Calculated properties

When K3ReClF6 (P4/mbm) is calculated with HSE06, the calculated minimum direct band gap is 5.35 eV. We ran r2SCAN on MnRhCu2 (P4/mmm) and found that its Mn 3d partial density of states at the Fermi level per eV per Mn atom is 0.24, its Rh 4d partial density of states at the Fermi level per eV per Rh atom is 0.61 and its Cu 3d partial density of states at the Fermi level per eV per Cu atom is 0.13. We ran r2SCAN on Ag8InGa2 (C2/m) and found that its mean Ag Bader volume is 17.8 Å³, its mean In Bader volume is 18.2 Å³ and its mean Ga Bader volume is 15.7 Å³. We ran r2SCAN on Ba4AgGe3 (Pmm2) and found that its mean net atomic charge of Ba from Bader analysis is 1.15 e, its mean net atomic charge of Ag from Bader analysis is -0.95 e and its mean net atomic charge of Ge from Bader analysis is -1.22 e. When C8H7N5O2 (P-1) is calculated with r²SCAN+rVV10, the 44 component of the elastic stiffness tensor in Voigt notation is 15.3 GPa, the 55 component of the elastic stiffness tensor in Voigt notation is 3.7 GPa, the 66 component of the elastic stiffness tensor in Voigt notation is 4.2 GPa, the 14 component of the elastic stiffness tensor in Voigt notation is -2.1 GPa, the 15 component of the elastic stiffness tensor in Voigt notation is 2.0 GPa and the 16 component of the elastic stiffness tensor in Voigt notation is -0.6 GPa. When GdSb5O12 (R-3m) is calculated with r2SCAN, the electron effective mass m* is 15.00 mₑ. When CsNaPuCl6 (P-31c) is calculated with HSE06, the calculated band gap E_g is 2.98 eV. We ran r²SCAN shifted to the HSE06 gap on WO3 (P-421m) and found that its calculated E_onset − E_g is 1.17 eV, its direct absorption edge (α = 10 μm⁻¹) is 3.81 eV, its optical absorption coefficient for vertical transitions at a wavelength of 589 nm is 0.00 per μm and its ideal PCE at 0.5 μm absorber thickness (direct transitions only) is 1.9 %. When BaAg2Ge2 (I4/mmm) is calculated with r2SCAN, the shortest Ge–Ge bond length is 2.51 Å, the NN Ag–Ge separation is 2.72 Å and the NN Ba–Ge separation is 3.51 Å. When SrCoTeO5 (C2/c) is calculated with HSE06, the calculated minimum direct band gap is 2.80 eV and the calculated band gap with SOC is 2.78 eV. When NiTe2 (Pa-3) is calculated with HSE06, the calculated band gap E_g is 0.00 eV. Experimentally, NiTe2 (P-3m1) has a band gap of 0 eV (a metal, no gap). When Na6BeO4 (P63mc) is calculated with r²SCAN shifted to the HSE06 gap, the direct absorption edge (α = 1 μm⁻¹) is 3.69 eV, the calculated E_onset − E_g is 0.05 eV, the direct absorption edge (α = 10 μm⁻¹) is 4.07 eV, the optical absorption coefficient for vertical transitions at a wavelength of 589 nm is 0.00 per μm and the ideal PCE at 0.5 μm absorber thickness (direct transitions only) is 0.6 %. When CaCdSnF6 (P312) is calculated with r2SCAN, the energy separation between the two highest valence bands is 2.59 eV. We ran r2SCAN on Sc3Au2Zn (P-3m1) and found that its mean Sc Bader volume is 11.4 Å³, its mean Au Bader volume is 29.6 Å³ and its mean Zn Bader volume is 21.4 Å³. When Li2HfO3 (C2/c) is calculated with r2SCAN, the density of states effective mass for electrons is 0.86 mₑ, the CB effective density of states at 300 K is 2e+19 per cm³, the spacing of the two lowest CBs is 1.23 eV, the m_h* is 2.1 mₑ, the density-of-states mass m_d* for holes is 2.1 mₑ and the effective density of states in the valence band at 300 K is 7.8e+19 per cm³. When K2Sc2TiS6 (C2/m) is calculated with r2SCAN, the m_e*[010] is 1.2 mₑ, the electron effective mass m_e* at 3° from a is 1.4 mₑ and the effective mass of electrons at an angle of 3° to the normal of the ab plane is 5.9 mₑ.